Simulation summary

ordered In₀.₅Al₀.₅P [P3m1] (biaxially strained by +1.6% in the (0001) plane) was studied in PBEsol, where its longitudinal sound velocity v_l (polycrystalline) equals 5.684 km/s, its transverse elastic wave velocity in the polycrystal equals 3.179 km/s and its Debye temperature from elastic constants equals 368.6 K.
Within PET-OMAD-S (machine-learned potential), half-Heusler ScPtSb is found to have a longitudinal sound velocity v_l (polycrystalline) of 4.353 km/s, a transverse elastic wave velocity in the polycrystal of 2.359 km/s and a Debye temperature from elastic constants of 284.3 K.
Ge₅C₃ [P4̄3m] was studied in PBEsol, where its longitudinal sound velocity v_l (polycrystalline) equals 6.779 km/s, its transverse elastic wave velocity in the polycrystal equals 4.126 km/s and its Debye temperature from elastic constants equals 559.1 K.
ordered Mg₀.₅Zn₀.₅O [P6̄m2] (biaxially strained by -2% in the (0001) plane) was studied in PBEsol, where its longitudinal sound velocity v_l (polycrystalline) equals 6.911 km/s, its transverse elastic wave velocity in the polycrystal equals 3.260 km/s and its Debye temperature from elastic constants equals 492.0 K.
Within PBEsol, GaAlSb2 [P-4m2] (+1.2% biaxial strain in the (001) plane) is found to have a longitudinal sound velocity v_l (polycrystalline) of 4.315 km/s, a transverse elastic wave velocity in the polycrystal of 2.485 km/s and a Debye temperature from elastic constants of 266.9 K.
Within PET-OMAD-S (machine-learned potential), Sc₃InC [Pm3̄m] (lattice parameters set to Ti₃InC values) is found to have a longitudinal sound velocity v_l (polycrystalline) of 8.058 km/s, a transverse elastic wave velocity in the polycrystal of 4.649 km/s and a Debye temperature from elastic constants of 625.7 K.
ordered Ga₀.₂₅Al₀.₇₅N [I4̄2m] (biaxially strained by -3% in the (100) plane) was studied in PBEsol, where its longitudinal sound velocity v_l (polycrystalline) equals 9.469 km/s, its transverse elastic wave velocity in the polycrystal equals 5.194 km/s and its Debye temperature from elastic constants equals 790.6 K.
cubic BaCl₂ was studied in PET-OMAD-S+D3(BJ) (machine-learned potential), where its longitudinal sound velocity v_l (polycrystalline) equals 3.510 km/s, its transverse elastic wave velocity in the polycrystal equals 1.459 km/s and its Debye temperature from elastic constants equals 157.0 K.
B2 CsCl (under an applied pressure of 1.5 GPa) was studied in PET-OMAD-S (machine-learned potential), where its longitudinal sound velocity v_l (polycrystalline) equals 3.164 km/s, its transverse elastic wave velocity in the polycrystal equals 1.790 km/s and its Debye temperature from elastic constants equals 188.1 K. Experimentally, CsCl (CsCl type, Pm-3m) at ambient pressure has a longitudinal speed of sound of 2.809 km/s (298 K, Hill average from single-crystal constants, ultrasonic pulse) and a transverse speed of sound of 1.594 km/s (286 K, Hill average from single-crystal constants, ultrasonic pulse). Experimentally, CsCl (Pm-3m) at ambient pressure has a Debye temperature of 168 K.
Within PET-OMAD-S (machine-learned potential), rock-salt LiCl [Fm-3m] is found to have a longitudinal sound velocity v_l (polycrystalline) of 5.484 km/s, a transverse elastic wave velocity in the polycrystal of 3.283 km/s and a Debye temperature from elastic constants of 427.1 K. Experimentally, it has a longitudinal speed of sound of 5.256 km/s (rock salt, 295 K, Hill average of single-crystal constants, ultrasonic pulse), a transverse speed of sound of 3.058 km/s (298 K) and a Debye temperature of 422 K.
Within PBEsol, ZnSiN₂ [R3m] (biaxially strained by +1.5% in the (112̄0) plane) is found to have a longitudinal sound velocity v_l (polycrystalline) of 7.803 km/s, a transverse elastic wave velocity in the polycrystal of 4.408 km/s and a Debye temperature from elastic constants of 663.5 K.
antifluorite Rb₂Te (-3% uniaxial deformation along [001]) was studied in PBEsol, where its longitudinal sound velocity v_l (polycrystalline) equals 2.506 km/s, its transverse elastic wave velocity in the polycrystal equals 1.302 km/s and its Debye temperature from elastic constants equals 118.3 K.
Within PBEsol, AuI [F4̄3m] is found to have a longitudinal sound velocity v_l (polycrystalline) of 2.585 km/s, a transverse elastic wave velocity in the polycrystal of 0.899 km/s and a Debye temperature from elastic constants of 95.52 K.
AlBNP [P3m1] (-0.5% uniaxial deformation along [11̄00]) was studied in PBEsol, where its longitudinal sound velocity v_l (polycrystalline) equals 10.41 km/s, its transverse elastic wave velocity in the polycrystal equals 6.179 km/s and its Debye temperature from elastic constants equals 905.3 K.
ordered Al₀.₂₅In₀.₇₅Sb [P4̄3m] was studied in PET-OMAD-S (machine-learned potential), where its longitudinal sound velocity v_l (polycrystalline) equals 3.630 km/s, its transverse elastic wave velocity in the polycrystal equals 2.012 km/s and its Debye temperature from elastic constants equals 207.8 K.
Ag [Fm-3m] (at 6 GPa) was studied in PET-OMAD-S (machine-learned potential), where its longitudinal sound velocity v_l (polycrystalline) equals 4.229 km/s, its transverse elastic wave velocity in the polycrystal equals 2.066 km/s and its Debye temperature from elastic constants equals 274.9 K. Measurements on Ag (Fm-3m) at ambient pressure find a longitudinal speed of sound of 3.6 km/s (isotropic), a transverse speed of sound of 1.6 km/s (0.99 fine) and a Debye temperature of 215 K (representative value).
Within PBEsol, Zr₂TaB₆ [R3̄m] is found to have a longitudinal sound velocity v_l (polycrystalline) of 8.455 km/s, a transverse elastic wave velocity in the polycrystal of 5.340 km/s and a Debye temperature from elastic constants of 820.5 K.
Within PET-OMAD-S (machine-learned potential), LiIrAl₂ [Fm3̄m] is found to have a longitudinal sound velocity v_l (polycrystalline) of 5.106 km/s, a transverse elastic wave velocity in the polycrystal of 2.651 km/s and a Debye temperature from elastic constants of 371.6 K.
ordered Sn₀.₁₂₅Si₀.₈₇₅ [P4̄3m] was studied in PBEsol, where its longitudinal sound velocity v_l (polycrystalline) equals 7.109 km/s, its transverse elastic wave velocity in the polycrystal equals 4.142 km/s and its Debye temperature from elastic constants equals 491.2 K.
Within PET-OMAD-S (machine-learned potential), Li₂PtAl [F4̄3m] is found to have a longitudinal sound velocity v_l (polycrystalline) of 4.336 km/s, a transverse elastic wave velocity in the polycrystal of 2.278 km/s and a Debye temperature from elastic constants of 319.0 K.
Within PBEsol, cubic Li₂S (+1.5% shear deformation between [110] and [001]) is found to have a longitudinal sound velocity v_l (polycrystalline) of 7.176 km/s, a transverse elastic wave velocity in the polycrystal of 4.463 km/s and a Debye temperature from elastic constants of 592.9 K.
AlBP2 [P3m1] (+0.5% biaxial strain in the (11-20) plane) was studied in PBEsol, where its longitudinal sound velocity v_l (polycrystalline) equals 8.772 km/s, its transverse elastic wave velocity in the polycrystal equals 5.248 km/s and its Debye temperature from elastic constants equals 687.9 K.
ordered Sn₀.₆₂₅Si₀.₃₇₅ [P4̄3m] was studied in PET-OMAD-S (machine-learned potential), where its longitudinal sound velocity v_l (polycrystalline) equals 4.124 km/s, its transverse elastic wave velocity in the polycrystal equals 2.212 km/s and its Debye temperature from elastic constants equals 240.1 K.
Ir was studied in GFN1-xTB (tight binding), where its longitudinal sound velocity v_l (polycrystalline) equals 4.129 km/s, its transverse elastic wave velocity in the polycrystal equals 2.284 km/s and its Debye temperature from elastic constants equals 305.5 K. In experiments on it, the longitudinal speed of sound is 5380 m/s, or 5.38 km/s (fcc, 293 K), the transverse speed of sound is 3050 m/s (fcc) and the Debye temperature is 420 K (cubic).